O2 Zr1 (C2/m), (110) facet, 9.0 Å thin film by HISS+SOC -> calculated direct band gap 6.830 eV [expt.: bulk O2 Zr1 (monoclinic, P21/c): smallest direct gap 5.3 eV (electron energy loss spectroscopy)]
2H-MoSe2, Zr_{Mo}, on 1 of 8 sublattice sites by MACE-MPA-0+D3(BJ) (machine-learned potential) -> substitutional energy -0.9 eV